SrNiTeO6 (P312), at 300 K
functional: r2SCAN+U
lattice thermal conductivity: 11 W/mK
isotopically pure lattice thermal conductivity: 11 W/mK
lattice thermal conductivity including grain-boundary scattering (100 nm grains): 7.0 W/mK
lattice thermal diffusivity (D_lat): 4.6 mm²/s
CV: 2.27 MJ/(m³ K)
specific-heat-weighted anharmonic phonon linewidth in percent of frequency: 0.75

Sr2CoInO5 (Cmc2_1), T/K = 600
functional: r2SCAN+U
lattice thermal conductivity: 1.7 W/mK
isotopically pure lattice thermal conductivity: 1.7 W/mK
lattice thermal conductivity including grain-boundary scattering (100 nm grains): 1.6 W/mK
lattice thermal diffusivity (D_lat): 0.60 mm²/s
CV: 2.91 MJ/(m³ K)
specific-heat-weighted anharmonic phonon linewidth in percent of frequency: 7.8

Ba3PtSe2 (Immm), at 300 K
functional: r2SCAN+rVV10
κL,a: 3.5 W/mK
κph ∥ b: 4.3 W/mK
κL along c: 3.3 W/mK

Al2GeSe (I-42d), T/K = 300
functional: r2SCAN
κL,a: 23 W/mK
κph ∥ b: 23 W/mK
κL along c: 22 W/mK

CaCu2O3 (Pmmn), T/K = 300
functional: r2SCAN
lattice thermal conductivity: 7.8 W/mK
isotopically pure lattice thermal conductivity: 7.9 W/mK
lattice thermal conductivity including grain-boundary scattering (100 nm grains): 5.3 W/mK
lattice thermal diffusivity (D_lat): 2.8 mm²/s
CV: 2.78 MJ/(m³ K)
specific-heat-weighted anharmonic phonon linewidth in percent of frequency: 2.4

CoCr2Se4 (C2/m), T/K = 300
functional: r2SCAN
κL,a: 2.5 W/mK
κph ∥ b: 3.9 W/mK
κL along c: 3.7 W/mK

Y2CuGe4O12 (P-1), T/K = 300
functional: r2SCAN
lattice thermal conductivity: 4.1 W/mK
isotopically pure lattice thermal conductivity: 4.1 W/mK
lattice thermal conductivity including grain-boundary scattering (100 nm grains): 3.0 W/mK
lattice thermal diffusivity (D_lat): 1.8 mm²/s
CV: 2.31 MJ/(m³ K)
specific-heat-weighted anharmonic phonon linewidth in percent of frequency: 2.1

BiPdSbO6 (P312), T/K = 600
functional: r2SCAN
lattice thermal conductivity: 3.5 W/mK
isotopically pure lattice thermal conductivity: 3.5 W/mK
lattice thermal conductivity including grain-boundary scattering (100 nm grains): 2.9 W/mK
lattice thermal diffusivity (D_lat): 1.2 mm²/s
CV: 2.91 MJ/(m³ K)
specific-heat-weighted anharmonic phonon linewidth in percent of frequency: 2.3

Ba3Ga2N4 (Pnna), at 600 K
functional: r2SCAN
lattice thermal conductivity: 1.3 W/mK
isotopically pure lattice thermal conductivity: 1.3 W/mK
lattice thermal conductivity including grain-boundary scattering (100 nm grains): 1.2 W/mK
lattice thermal diffusivity (D_lat): 0.60 mm²/s
CV: 2.17 MJ/(m³ K)
specific-heat-weighted anharmonic phonon linewidth in percent of frequency: 5.5

Li4SrBi2 (R-3m), T/K = 300
functional: r2SCAN
lattice thermal conductivity: 2.3 W/mK
isotopically pure lattice thermal conductivity: 2.3 W/mK
lattice thermal conductivity including grain-boundary scattering (100 nm grains): 1.6 W/mK
lattice thermal diffusivity (D_lat): 1.5 mm²/s
CV: 1.54 MJ/(m³ K)
specific-heat-weighted anharmonic phonon linewidth in percent of frequency: 3.2

Pt2VS6 (P-1), at 300 K
functional: r2SCAN+rVV10
lattice thermal conductivity: 2.1 W/mK
isotopically pure lattice thermal conductivity: 2.1 W/mK
lattice thermal conductivity including grain-boundary scattering (100 nm grains): 1.6 W/mK
lattice thermal diffusivity (D_lat): 1.1 mm²/s
CV: 1.88 MJ/(m³ K)
specific-heat-weighted anharmonic phonon linewidth in percent of frequency: 3.8

MnSn2O6 (P4_2/mnm), T/K = 300
functional: r2SCAN+U
κL,a: 28 W/mK
κph ∥ b: 28 W/mK
κL along c: 33 W/mK

rhombohedral Cr2S3 (R-3), at 600 K
functional: r2SCAN
lattice thermal conductivity: 7.1 W/mK
isotopically pure lattice thermal conductivity: 7.1 W/mK
lattice thermal conductivity including grain-boundary scattering (100 nm grains): 4.9 W/mK
lattice thermal diffusivity (D_lat): 3.1 mm²/s
CV: 2.32 MJ/(m³ K)
specific-heat-weighted anharmonic phonon linewidth in percent of frequency: 1.3

xenotime-type LuPO4, T/K = 300
functional: r2SCAN
κL,a: 14 W/mK
κph ∥ b: 14 W/mK
κL along c: 18 W/mK
experimental value: thermal conductivity = 11.97 W/(m K) (polycrystal, 98% dense, 293 K, from thermal diffusivity and specific heat)

KSmSe2 (R-3m), T/K = 300
functional: r2SCAN+rVV10
lattice thermal conductivity: 4.1 W/mK
isotopically pure lattice thermal conductivity: 4.3 W/mK
lattice thermal conductivity including grain-boundary scattering (100 nm grains): 3.2 W/mK
lattice thermal diffusivity (D_lat): 3.0 mm²/s
CV: 1.35 MJ/(m³ K)
specific-heat-weighted anharmonic phonon linewidth in percent of frequency: 1.1

Fr2CaH4 (I4/mmm), T/K = 300
functional: r2SCAN
κL,a: 3.1 W/mK
κph ∥ b: 3.1 W/mK
κL along c: 1.2 W/mK

Sr2Sn3O8 (P6_3mc), T/K = 300
functional: r2SCAN
lattice thermal conductivity: 4.8 W/mK
isotopically pure lattice thermal conductivity: 4.8 W/mK
lattice thermal conductivity including grain-boundary scattering (100 nm grains): 3.2 W/mK
lattice thermal diffusivity (D_lat): 2.3 mm²/s
CV: 2.11 MJ/(m³ K)
specific-heat-weighted anharmonic phonon linewidth in percent of frequency: 1.7

Cs2La2CeS6 (C2/m), at 600 K
functional: r2SCAN+rVV10
lattice thermal conductivity: 1.1 W/mK
isotopically pure lattice thermal conductivity: 1.1 W/mK
lattice thermal conductivity including grain-boundary scattering (100 nm grains): 0.94 W/mK
lattice thermal diffusivity (D_lat): 0.89 mm²/s
CV: 1.20 MJ/(m³ K)
specific-heat-weighted anharmonic phonon linewidth in percent of frequency: 4.0

SrRu2O6 (P6_3/mcm), T/K = 300
functional: r2SCAN
lattice thermal conductivity: 7.5 W/mK
isotopically pure lattice thermal conductivity: 7.6 W/mK
lattice thermal conductivity including grain-boundary scattering (100 nm grains): 5.2 W/mK
lattice thermal diffusivity (D_lat): 3.3 mm²/s
CV: 2.29 MJ/(m³ K)
specific-heat-weighted anharmonic phonon linewidth in percent of frequency: 1.3

orthorhombic Sr2Ge (Pnma), at 300 K
functional: r2SCAN
κL,a: 1.2 W/mK
κph ∥ b: 1.2 W/mK
κL along c: 1.3 W/mK

GaN (P42/mnm), at 600 K
functional: r2SCAN
lattice thermal conductivity: 62 W/mK
isotopically pure lattice thermal conductivity: 64 W/mK
lattice thermal conductivity including grain-boundary scattering (100 nm grains): 23 W/mK
lattice thermal diffusivity (D_lat): 20 mm²/s
CV: 3.15 MJ/(m³ K)
specific-heat-weighted anharmonic phonon linewidth in percent of frequency: 1.3

BaCo2V2O8 (I4_1/acd), T/K = 300
functional: r2SCAN+U
lattice thermal conductivity: 2.6 W/mK
isotopically pure lattice thermal conductivity: 2.6 W/mK
lattice thermal conductivity including grain-boundary scattering (100 nm grains): 2.1 W/mK
lattice thermal diffusivity (D_lat): 1.0 mm²/s
CV: 2.51 MJ/(m³ K)
specific-heat-weighted anharmonic phonon linewidth in percent of frequency: 2.2

PbThI6 (P-31c), at 300 K
functional: r2SCAN+rVV10
lattice thermal conductivity: 0.35 W/mK
isotopically pure lattice thermal conductivity: 0.35 W/mK
lattice thermal conductivity including grain-boundary scattering (100 nm grains): 0.32 W/mK
lattice thermal diffusivity (D_lat): 0.38 mm²/s
CV: 0.92 MJ/(m³ K)
specific-heat-weighted anharmonic phonon linewidth in percent of frequency: 6.1

Y3VO6 (Cmc2_1), T/K = 600
functional: r2SCAN+U
κL,a: 2.5 W/mK
κph ∥ b: 2.3 W/mK
κL along c: 3.0 W/mK

BiMgO3 (R3), T/K = 300
functional: r2SCAN
κL,a: 3.5 W/mK
κph ∥ b: 3.5 W/mK
κL along c: 3.6 W/mK

La4FeOS6 (Cm), T/K = 600
functional: r2SCAN
κL,a: 0.50 W/mK
κph ∥ b: 0.52 W/mK
κL along c: 0.55 W/mK

orthorhombic LaInO3 (Pnma), T/K = 300
functional: r2SCAN
κL,a: 4.0 W/mK
κph ∥ b: 3.9 W/mK
κL along c: 4.0 W/mK

BaZnMnTe3 (Cmcm), T/K = 300
functional: r2SCAN+rVV10
κL,a: 1.3 W/mK
κph ∥ b: 0.73 W/mK
κL along c: 0.54 W/mK

BaBiBO4 (P2_1/m), T/K = 600
functional: r2SCAN
lattice thermal conductivity: 1.3 W/mK
isotopically pure lattice thermal conductivity: 1.3 W/mK
lattice thermal conductivity including grain-boundary scattering (100 nm grains): 1.2 W/mK
lattice thermal diffusivity (D_lat): 0.53 mm²/s
CV: 2.50 MJ/(m³ K)
specific-heat-weighted anharmonic phonon linewidth in percent of frequency: 5.9

ordered Ba3Sb0.5P1.5 (P2_1/m), T/K = 600
functional: r2SCAN+rVV10
κL,a: 0.49 W/mK
κph ∥ b: 0.82 W/mK
κL along c: 0.62 W/mK

AlSiP3 (Pnma), T/K = 600
functional: r2SCAN
κL,a: 6.1 W/mK
κph ∥ b: 5.0 W/mK
κL along c: 4.9 W/mK

ordered Mg0.25Zn0.75O (Cm), T/K = 300
functional: r2SCAN
κL,a: 27 W/mK
κph ∥ b: 32 W/mK
κL along c: 26 W/mK